Nb2PtAu intermetallic [#123]; DFT-PBEsol; Hill shear modulus 96.53 GPa; Young's modulus (Voigt–Reuss–Hill average) 253.8 GPa; elastic constant C11 285.4 GPa; elastic constant C12 195.4 GPa; elastic constant C13 187.4 GPa; elastic constant C33 348.8 GPa
cadmium zinc selenide (CdZn3Se4) [#156]; optB88-vdW; calculated band gap 0.75 eV; vs expt.: CdZn3Se4 (alloy, F-43m): band gap = 2.46 eV (film, 15 K, photoluminescence)